Calculated properties

Q: What does GFN1-xTB (tight binding) give for Bi3InSe6 (R-3m, #166) (R-3m-type order, 17% pairs of dissimilar atoms)?
A: The volume is 26 Å³ per atom.

Q: What does GGA-PBEsol give for V7Rh (I4/mmm, #139)?
A: The volume is 13 Å³ per atom.

Task: estimate the r2SCAN+D3(BJ) result for ordered TiSe1.5Te0.5 (P-6m2, #187) (-2.4% strain applied along the [0001] axis).
Answer: volume 23 Å³ per atom

Task: estimate the r²SCAN result for Zn2Ge3O8 (C2/m, #12).
Answer: volume 10 Å³ per atom
In experiments on Zn2Ge3O8 (P4332), the volume is 10.65 Å³/atom (diffraction).

Task: estimate the r2SCAN+D3(BJ) result for Kr (Fm-3m, #225) (under 4 GPa).
Answer: volume 32 Å³ per atom

Q: What does SevenNet-l3i5 (machine-learned potential) give for Ca2Pt (Fm-3m, #225)?
A: The volume is 29 Å³ per atom.

Q: What does rev-vdW-DF2 give for gamma-InSe (R3m, #160) (+2% strain applied along the [1-100] axis)?
A: The volume is 30 Å³ per atom.

Task: estimate the GGA-PBEsol result for eta-AuSn4 (Ccce, #68).
Answer: volume 25 Å³ per atom
As measured, AuSn4 (Aea2) has a volume of 24.84 Å³/atom (diffraction).

Q: What does r²SCAN give for Bi2Ir2O7 pyrochlore ((111) plane strained biaxially by +0.75%)?
A: The volume is 13 Å³ per atom.

Q: What does HSE give for LaNiO3 (R-3c) (+1.5% biaxial strain in the (0001) plane)?
A: The volume is 11 Å³ per atom.
In experiments on unstrained LaNiO3 (R-3c), the volume is 11.25 Å³/atom (diffraction).

Q: What does HSE give for Pd2CuSn (P4/mmm, #123)?
A: The volume is 15 Å³ per atom.

Q: What does r²SCAN give for Hg3Sn3Se4Te2 (C2/m, #12)?
A: The volume is 27 Å³ per atom.

Task: estimate the r²SCAN result for MgZrGa6 (C2/m, #12) (ordered C2/m structure).
Answer: volume 17 Å³ per atom

Q: What does HSE06+D3 give for Ge2H6O2S (Cmcm, #63) (remark: doubtful: two programs disagree under rVV10)?
A: The volume is 14 Å³ per atom.

Q: What does GGA-PBEsol give for ZrFeCoSi (P4_222, #93)?
A: The volume is 13 Å³ per atom.

Task: estimate the rev-vdW-DF2 result for Hf2S2SeTe (Cm, #8).
Answer: volume 25 Å³ per atom

Q: What does rVV10 give for C8H16N2O8S2 (P-1, #2) (under 6 GPa) (remark: doubtful: the cell isn't fully relaxed)?
A: The volume is 8 Å³ per atom.
As measured, C8H16N2O8S2 (P-1) at ambient pressure has a volume of 9.32 Å³/atom (295 K, diffraction).

Task: estimate the HSE result for LuSiO (R-3m).
Answer: volume 16 Å³ per atom

Q: What does r²SCAN give for In6WO12 (R-3) (+2.4% biaxial strain in the (10-10) plane)?
A: The volume is 13 Å³ per atom.
As measured, unstrained In6WO12 (R-3) has a volume of 12.19 Å³/atom (diffraction).

Task: estimate the PET-OMat-S (machine-learned potential) result for La4PdPt3Si4 (C2, #5) ((001) plane strained biaxially by +1%).
Answer: volume 23 Å³ per atom

Task: estimate the SevenNet-l3i5 (machine-learned potential) result for PdAg2F5 (C2/m).
Answer: volume 15 Å³ per atom

Q: What does MACE-MPA-0+D3(BJ) (machine-learned potential) give for Cs2Cu2HfSe4 (P2, #3) (C222-type order, 50% pairs of dissimilar atoms)?
A: The volume is 28 Å³ per atom.

Q: What does r²SCAN give for BeAg2SnSe4 (I-4, #82)?
A: The volume is 25 Å³ per atom.

Task: estimate the TM result for IrNiP (P4/nmm).
Answer: volume 12 Å³ per atom